1. triclinic C₁₈H₁₀CrO₅ [#2]: HSE06 calculated direct gap E_g^dir 2.89 eV, bandgap calculated with spin–orbit coupling (SOC) 2.85 eV
2. rhombohedral FrCeTe₂ [#166]: HSE06 calculated direct gap E_g^dir 2.32 eV
3. orthorhombic Ca₂HgAsP [#36]: r²SCAN calculated direct gap E_g^dir 0.83 eV, bandgap calculated with spin–orbit coupling (SOC) 0.83 eV
4. RbAgNpCl6 [P-31c]: HSE06 calculated direct gap E_g^dir 2.87 eV
5. monoclinic Cs₂NaBP₂ [#12]: HSE06 calculated direct gap E_g^dir 2.63 eV, bandgap calculated with spin–orbit coupling (SOC) 2.43 eV
6. tetragonal Rb₂TlCaBr₅ [#123]: HSE06 calculated direct gap E_g^dir 4.20 eV, bandgap calculated with spin–orbit coupling (SOC) 3.87 eV, calculated lowest direct energy gap with spin–orbit effects 3.87 eV
7. orthorhombic InS (indium(II) sulfide) [#58]: HSE06 calculated direct gap E_g^dir 2.55 eV, bandgap calculated with spin–orbit coupling (SOC) 2.21 eV; vs experiment: smallest direct gap 2.58 eV (orthorhombic, single crystal, 10 K, optical absorption), band gap 1.9 eV (orthorhombic)
8. orthorhombic MgCrF₅ [#71]: HSE06 calculated direct gap E_g^dir 5.64 eV